Calculated properties

crystal & space group & case & experiment & functional & calculated direct gap E$_{g}$,dir [eV] \\
\hline
Hf3ZrO8 & P-4m2 & - & - & r²SCAN0 & 7.246 \\
B1 LiCl & - & under uniaxial strain of +0.8% in the [001] direction & unstrained LiCl (Fm-3m): optical gap 8.6 eV (lowest absorption peak) & GW (G0W0@PBE) & 9.033 \\
NbTaYLaO$_{8}$ & No. 3 & (001) in-plane biaxial strain of +1.5%, no out-of-plane cell relaxation & - & GGA-PBEsol & 3.704 \\
TiZrPb$_{2}$O$_{6}$ & No. 99 & (001) in-plane biaxial strain of +2.4%, no out-of-plane cell relaxation & - & TPSS & 2.095 \\
Mg₂SeSO₈ & Amm2, #38 & - & - & HSE & 5.747 \\
Zn2SSe & P3m1 & at 1 GPa & - & HSE & 2.521 \\
monoclinic NbAlO$_{4}$ & - & under uniaxial strain of +1% in the [001] direction & - & HSE06@PBE & 5.792 \\
Zn$_{2}$MgO$_{3}$ & No. 156 & P3m1 atomic arrangement with 17% mixed pairs & Zn2MgO3 (alloy, P63mc): band gap 3.99 eV (film, optical transmission) & PBE0 & 3.521 \\
Zr$_{2}$SrBaO$_{6}$ & No. 38 & (100) plane strained biaxially by +2.4% & - & HSE06@PBE & 5.584 \\
TaNa$_{3}$Se$_{4}$ & No. 217 & - & - & GW (G0W0@PBEsol) & 2.842 \\
Th$_{2}$N$_{2}$BrCl & No. 11 & (001) plane strained biaxially by +1.5% & - & r²SCAN & 3.204 \\
2H-CuYO$_{2}$ & No. 194 & P = 9 GPa & - & GW (G0W0@PBE) & 3.731 \\
In2Ga3P5 & R3m & at 4 GPa & Ga0.6In0.4P (alloy, F-43m): optical gap 1.85 eV (approximate, 3.5-4 nm film made by ion implantation on GaP(111), optical absorption) & GGA-PBEsol & 0.901 \\
Zn$_{3}$SeTe$_{2}$ & No. 21 & - & - & HSE06@PBE & 1.147 \\
SnPbCsI$_{5}$ & No. 69 & under uniaxial strain of +0.5% in the [010] direction & - & PBE0@PBE & 3.332 \\
CuAuI$_{2}$ & No. 156 & - & - & PBEsol0 & 1.600 \\